Calculated properties

Compound; Symmetry; System; Theory; Remark; Result; expt.
open-framework Si (Si24); -; external pressure of 8 GPa; GLLB-SC; -; hole effective mass (harmonic mean over directions) 0.315 m_e; Si (Fd-3m) at ambient pressure: hole mass = 0.49 m_e (300 K)
MgSnO3; R3c; -; DFT-PBE; doubtful: the cell isn't fully relaxed; frequency of the lowest Γ-point optical mode (negative values denote imaginary frequencies) 182.9 cm-1; -
rock salt AgF; -; -; DFT-PBEsol; -; average volume per atom 14.5 A^3/atom; volume = 14.89 Å³/atom (diffraction)
LaYTe6; Amm2; -; optB88-vdW; doubtful; DOS near EF (about ±0.2 eV) 0.244 states/eV per atom; -
Hg2ZnSe3; C2; -; PET-OMat-S (machine-learned potential); -; average volume per atom 27.2 A^3/atom; -
α′-Ag3In; -; -; DFT (LDA); doubtful: it includes the strain energy of another functional's geometry; total-energy difference E − E_P-6m2 -95.39 meV atom⁻¹; -
PbZnSSe; P3m1; -; DFT-PBE; -; "crystallographic density Dx 5.496 g/cc; mean nearest-neighbor separation 2.567 Å; lattice parameter a 4.123 Å; unit-cell edge length c 23.61 Å; Zn-site bond length averaged over the 4 nearest neighbours 2.488 Å"; -
Pb7S4Se3; R-3m; [0001] axis strained uniaxially by +1.5%; DFT-PBE; -; average volume per atom 28.5 A^3/atom; -
Cs3Bi; Fm-3m; -; DFT (r2SCAN); -; "crystallographic density Dx 4.899 g/cc; mean nearest-neighbor separation 4.059 Å; lattice parameter a 9.375 Å; Cs-site bond length averaged over the 8 nearest neighbours 4.059 Å"; density = 4.92 g/cm³ (β), a = 9.31 Å (powder, X-ray diffraction)
ScRuGe; P-62m; -3.6% biaxial strain in the (0001) plane; DFT-PBE; -; "ΔE vs. the undeformed cell 32.36 meV atom⁻¹; mean in-plane stress σ∥ (positive = tensile) -8.342 GPa"; -
TiHfCN; R3m; -; revTPSS; -; enthalpy of formation -1.47 eV per atom; -
GaAl7P8; Pm; -; PET-MAD-S 1.6 (machine-learned potential); -; "Hill-averaged shear modulus GH 48.24 GPa; Young's modulus E in the Hill approximation 120.8 GPa; ν (Hill average) 0.253; Vickers hardness (empirical model) 7.284 GPa; longitudinal sound speed in the polycrystalline material 7.551 km s⁻¹; transverse sound velocity vt of the polycrystalline aggregate 4.344 km s⁻¹"; -
CaLaAuSi3; Amm2; -0.75% (001) biaxial strain; DFT (r2SCAN); -; average volume per atom 21.8 A^3/atom; -
Cu10Hg2Sb4S13; I-42m; +2% biaxial strain in the (001) plane; SevenNet-l3i5+D3(BJ) (machine-learned potential); -; "ΔE vs. the undeformed cell 2.763 meV atom⁻¹; mean in-plane stress σ∥ (positive = tensile) 1.145 GPa"; -
BaTiInSi2; Cmmm; -; PET-OMat-S (machine-learned potential); -; frequency of the lowest Γ-point optical mode (negative values denote imaginary frequencies) -32.41 cm-1; -
rock salt ScN; -; cell parameters taken from HfN; PET-OMAD-S (machine-learned potential); -; "longitudinal sound speed in the polycrystalline material 9.600 km s⁻¹; transverse sound velocity vt of the polycrystalline aggregate 6.035 km s⁻¹; ΘD (elastic) 879.8 K"; unstrained ScN (Fm-3m): Debye temperature = 721 K
SrC2N2Se2; C2/c; -; DFT-PBEsol; -; average volume per atom 20.0 A^3/atom; -
Ti2CSi; Pmmn; -; DFT-PBE; -; DOS near EF (about ±0.2 eV) 0.400 states/eV per atom; -
rhombohedral Bi; -; -; DFT-PBE; -; frequency of the lowest Γ-point optical mode (negative values denote imaginary frequencies) 73.06 cm-1; -
smithsonite (ZnCO3); -; uniaxial ε_[0001] = -3.6%, ε⊥ = 0; HSE06@PBE; -; computed lowest direct bandgap 6.986 eV; -
L12 PdFe3; -; -; DFT (r2SCAN); doubtful; average Fermi velocity 2.932 10⁵ m/s; -
La2MoN2O2; P-6m2; at 6 GPa; LAK; doubtful; spin polarization near the Fermi level 10.78 %; -
Sc2Ge2Se5; -; atomically thin sheet, +2% in-plane biaxial strain; DFT-PBE; -; computed energy gap 0.78 eV; -
ZnBC; P-6m2; -; rev-vdW-DF2; -; "DOS near EF (about ±0.2 eV) 0.224 states/eV per atom; average Fermi velocity 10.84 10⁵ m/s"; -
TiSiO4; Cmmm; on the lattice of SnSiO4; hybrid DFT (HSE06); -; computed energy gap 2.46 eV; -
YFeSi2O7; C2; -; PBE+U; -; enthalpy of formation -3.10 eV per atom; -
GeBi2S2Te2; -; atomically thin sheet, +1% in-plane biaxial strain; PBE+SOC; doubtful; work function φ 5.41 eV; -
CuBiH4; Cmmm; external pressure of 8 GPa; rev-vdW-DF2; -; density of states at the Fermi level 0.204 states/eV per atom; -
FeCoNi2; Pmm2; -; RPBE; -; "DOS near EF (about ±0.4 eV) 0.849 states/eV per atom; spin polarization near the Fermi level -57.27 %; largest atomic spin magnetic moment 2.876 Bohr magnetons"; -
Bi2FeAlO6; Pmm2; -; hybrid DFT (HSE06); not the ground state; net magnetic moment μ 0.50 μB/atom; -
BaZnCd2O4; P4/mmm; -; MACE-MPA-0 (machine-learned potential); -; average volume per atom 15.6 A^3/atom; -
cubic PbHfO3; Pm-3m; -; DFT-PBE; -; computed energy gap 2.47 eV; PbHfO3 (perovskite, Pbam): band gap = 3.4 eV (optical measurement)